Computed values

- Ga3Ni2 intermetallic (space group P-3m1): GGA-PBE E_f -0.4 eV atom⁻¹
- perovskite KVF3 (space group Pm-3m): PBE+U (remark: not the ground state) maximum site-projected spin moment 2.603 Bohr magnetons
- zinc-blende CdS, P = 8 GPa: r²SCAN electron effective mass m* 0.16 m_e; vs expt.: CdS (wurtzite, P63mc) at ambient pressure: electron mass 0.204 m_e (300 K)
- rock-salt ScP: PET-OMAD-S (machine-learned potential) E_f -1.6 eV atom⁻¹; vs expt.: formation enthalpy -343 kJ/mol (298 K, Knudsen effusion at 1767-2209 K)